Calculated properties

Formula, Space group, Case, expt., Functional, Remark, Result
scandium sesquioxide (Sc2O3), R-3c, -, Sc2O3 (Ia-3): band gap = 5.7 eV, HSE06, -, computed band gap 6.06 eV
SnTe, R-3m, -, SnTe (Fm-3m): density = 6.45 g/cm³ (298 K), PBE+D3(BJ), -, density 6.350 g/cm³; mean distance to the nearest neighbour 2.951 Å; lattice constant a 4.319 Å; lattice constant c 23.92 Å; mean distance from the Sn site to its 6 nearest neighbours 3.104 Å
rock-salt HfC, Fm-3m, +1% uniaxial strain along [001], -, PBEsol, -, volume 12.4 Å³/atom
Al2SeS, P-6m2, "(0001) biaxial strain, ε = +1.6%", -, PBE+D3(BJ), -, computed smallest direct gap 1.996 eV
Sn4Pt, Ccce, -, volume = 23.39 Å³/atom (diffraction), PET-MAD-S 1.6 (machine-learned potential), -, volume 24.0 Å³/atom
diindium trioxide (In2O3), Pbcn, -, -, PBEsol, doubtful: it includes the strain energy of another functional's geometry, energy relative to the Ia-3 structure 39.37 meV/atom
ZrHf4CN4, R3m, -, -, PET-MAD-S 1.6 (machine-learned potential), -, elastic constant C44 176.9 GPa; Poisson's ratio (Hill average) 0.235; longitudinal speed of sound in a polycrystal 5.804 km/s; transverse speed of sound in a polycrystal 3.418 km/s; elastic Debye temperature 493.6 K
Al4CuAg, P4/mmm, -, -, WC, -, density of states within about 0.2 eV of the Fermi level 0.309 states/eV per atom
FeVCl6, -, two-dimensional structure, -, revPBE, -, formation energy -1.06 eV/atom
GeSi2N4, Pm, "+1% biaxial strain in the (100) plane, other dimensions held", -, GFN1-xTB (tight binding), -, computed smallest direct gap 3.942 eV
CsBa2PCl2, P-6m2, -, -, PBEsol+D3(BJ), doubtful, hole mass (harmonic mean over directions) 3.551 m_e
AlCu2Ni, F-43m, -, -, SevenNet-0 (machine-learned potential), -, lowest optical phonon at the zone centre (negative if imaginary) 144.9 cm⁻¹
Ti3GeO8, C2, -, -, rigid-ion Morse (force field), doubtful, volume 22.6 Å³/atom
TiNbC2, P4/mmm, -, -, r2SCAN, -, density of states within about 0.4 eV of the Fermi level 0.305 states/eV per atom; energy relative to the R-3m order -0.756 meV/atom
Ta3VSe10, Amm2, -, -, SCAN, doubtful: it includes the strain energy of another functional's geometry, formation energy -0.38 eV/atom
B2NP, Amm2, -, -, r2SCAN+D3(BJ), -, lattice constant a 7.052 Å; lattice constant b 2.831 Å; lattice constant c 15.06 Å; density 2.207 g/cm³; mean distance to the nearest neighbour 1.577 Å
2H-CuYO2, P6_3/mmc, at 6 GPa, -, HSE06, -, computed smallest direct gap 4.277 eV
FeMn3La4Si4, Pmm2, "(001) biaxial strain, ε = -3%", -, PBEsol, -, "density of states within about 0.4 eV of the Fermi level 0.827 states/eV per atom; spin polarisation near the Fermi level -31.13 %; largest spin moment on one atom 1.847 μB; energy relative to the unstrained cell 12.48 meV/atom; mean in-plane stress, positive in tension -3.568 GPa"
AuLiSb, P4/nmm, -, -, WC, -, density of states at the Fermi level 0.459 states/eV per atom
MgZnO2, P3m1, -1.5% biaxial strain in the (0001) plane, -, SevenNet-0 (machine-learned potential), -, "energy relative to the unstrained cell 3.641 meV/atom; mean in-plane stress, positive in tension -3.215 GPa"
Ag2CoIn3Sn2, Pm, -, -, PBE, -, mean distance from the Co site to its 7 nearest neighbours 2.708 Å
InB5N6, P-62m, at 2 GPa, -, r2SCAN+D3(BJ), -, change in volume -4.794 %
SnSiO4, P321, -, -, revTPSS, -, electron effective mass 0.51 m_e
Cd2Sc, Fd-3m, -, -, r2SCAN, -, formation energy -0.20 eV/atom